Calculated properties

Crystal & Space group & System & Theory & Remark & Result & experiment \\
\hline
SrMnF6 & R-3m & (11-20) surface, 10.7 Å film & hybrid DFT (HSE06) & - & magnetization M 0.38 Bohr magnetons per atom & - \\
monoclinic Al$_5$Co$_2$Ti & P2/m, #10 & - & DFT (PBEsol) & - & DOS within ~0.4 eV of E$_F$ 0.648 states/eV per atom & - \\
L12-ordered Pt$_3$Cr & - & - & r²SCAN+rVV10 & - & DOS within ~0.4 eV of E$_F$ 1.068 states/eV per atom; spin polarisation in the vicinity of the Fermi level 50.66 %; maximum atom-resolved spin moment 3.149 μ_B & ordered moment 2.22 μB (for Cr, 300 K, ordered alloy) \\
monazite-type PbSeO$_4$ & - & - & hybrid DFT (HSE06) & - & calculated E$_g$^dir 5.203 eV & band gap 4.3 eV (powder, diffuse reflectance) \\
monoclinic OsK$_2$Cs$_2$O$_4$ & C2/m, #12 & Sb$_{Os}$ defect, 1 in 4 & SCAN+rVV10 & doubtful: it includes the strain energy of another functional's geometry & substitution energy E$_{sub}$ 0.48 eV & - \\
(110)-oriented tetragonal GaRuMg surface & I4mm, #107 & 9.0 Å film & HSEsol+SOC & doubtful: it includes the strain energy of another functional's geometry & surface energy γ 1.79 J m⁻² & - \\
Nb4GeC2Sb & P-6m2 & (11-20) surface, 8.2 Å film & DFT-LDA & doubtful: it includes the strain energy of another functional's geometry & surface energy γ 2.48 J m⁻² & - \\
orthorhombic CrSbS$_3$ & Pnma, #62 & - & DFT (r2SCAN) & - & a-axis lattice constant 8.883 angstrom; unit-cell edge length b 3.644 angstrom; c-axis length 12.90 angstrom & a = 8.665, b = 3.619, c = 12.872 Å (diffraction, on the paper's own axes) \\
(101)-oriented tetragonal CuSO$_4$ surface & P$\bar{4}$2c, #112 & 11.8 Å film & PBEsol+DMFT & - & calculated band gap 3.44 eV & - \\
Pd8Cu & I4/mmm & (110) surface, 11.5 Å film & hybrid DFT (HSE06) & - & vacuum work function 5.14 eV & - \\
Ta3W2 & I4/mmm & Nb substituting for W, 1 in 10 & r²SCAN+SOC & - & DOS within ~0.4 eV of E$_F$ 0.944 states/eV per atom & - \\
monoclinic Al$_4$Cu$_4$WTa$_3$ & Cm, #8 & Hf$_{Ta}$ defect (next to 7 Al, 5 Cu, 1 Ta and 3 W), 1 in 9 & DFT (r2SCAN) & - & substitution energy E$_{sub}$ -0.17 eV & - \\
(100)-oriented tetragonal CoFe$_5$Mn$_2$ surface & I4mm, #107 & 5.9 Å film & PET-OMat-S (machine-learned potential) & - & surface energy γ 2.49 J m⁻² & - \\
rhombohedral Ga$_3$Co$_4$Ge & R3, #146 & Si$_{Ge}$ defect, 1 in 4 & DFT (PBEsol) & doubtful: two programs disagree under PBEsol & total spin moment m$_s$ of the cell 6.597 μ_B & - \\
monoclinic Ta$_2$PtS$_6$ & C2/m, #12 & - & r²SCAN+D3(BJ) & - & DOS within ~0.2 eV of E$_F$ 0.107 states/eV per atom & - \\
orthorhombic Al$_3$AgTi$_2$ & Cmmm, #65 & - & PBEsol+DMFT & - & maximum PM-phase persistent d-shell moment 0.186 μ_B; maximum instantaneous local moment of a d shell 1.663 μ_B; quasiparticle mass enhancement factor m*/m$_b$ 1.190 & - \\
monoclinic Mo$_3$S$_2$Se$_3$Te & Cm, #8 & - & r²SCAN+D3(BJ)-ATM+SOC & - & harmonic average of the effective mass of holes over crystal directions 0.961 m₀ & - \\
Hf2IrAl3 & P63/mmc & (10-10) surface, 9.0 Å film & DFT-LDA & - & calculated band gap 0.00 eV & - \\
(110)-oriented cubic AuRhMg$_2$ surface & Fm$\bar{3}$m, #225 & 6.7 Å film & r²SCAN+SOC & - & surface energy γ 1.27 J m⁻² & - \\
rhombohedral ScY$_3$O$_6$ & R$\bar{3}$, #148 & - & LAK & - & ΔH$_f$ -3.94 eV/atom & - \\
triclinic Ga$_3$InLa$_4$O$_{12}$ & P$\bar{1}$, #2 & - & DFT (r2SCAN) & - & ΔH$_f$ -2.96 eV/atom & - \\
La6NbO12 & R-3 & - & DFT (PBEsol) & - & DOS within ~0.4 eV of E$_F$ 0.839 states/eV per atom & - \\
rhombohedral Sr$_2$SeBr$_2$ & R$\bar{3}$m, #166 & 2D sheet, 1 layer & HSE06+BSE & - & binding energy E$_b$ of the lowest-energy direct exciton 1.191 eV; E$_X$ (lowest bright state) 3.575 eV & - \\
MgZr3Pt2PdAl2 & Amm2 & - & DFT (PBEsol) & - & ΔH$_f$ -0.86 eV/atom & - \\